DFT results

[HSE06] Na2Li2Mn2P2S in I4mm: calculated band-gap energy = 1.6 eV
[r2SCAN+rVV10] BaZrSe₃ in Pnma, orthorhombic: calculated band-gap energy = 0.6 eV
[r2SCAN] LaZrO₂ in P2₁2₁2, orthorhombic: calculated band-gap energy = 0.0 eV
[r2SCAN] La₂Sc₃Ni₅ in Pmmn, orthorhombic: calculated band-gap energy = 0.0 eV
[r2SCANh] Sr₅Nb₄O₁₅ in P-3c1, trigonal: calculated band-gap energy = 4.3 eV; vs observed: band gap 4.04 eV (powder, diffuse reflectance onset)
[r2SCAN+rVV10] Zn₂TiTe₄ in P2₁/m, monoclinic: calculated band-gap energy = 0.0 eV
[r2SCAN+U] InTiIrO5 in Pna21: calculated band-gap energy = 1.3 eV
[r2SCAN] ZrTc in Pm-3m, cubic: calculated band-gap energy = 0.0 eV
[r2SCAN] Ba₂WPN₅ in Pmc2₁, orthorhombic: calculated band-gap energy = 2.3 eV
[an optimally tuned hybrid with spin-orbit coupling] RbPO₃ in Cmcm, orthorhombic: calculated band-gap energy = 8.6 eV
[r2SCAN] Ti₂Sn in P6₃/mmc, hexagonal: calculated band-gap energy = 0.0 eV
[r2SCAN+rVV10] In2HfGeTe6 in R3: calculated band-gap energy = 0.3 eV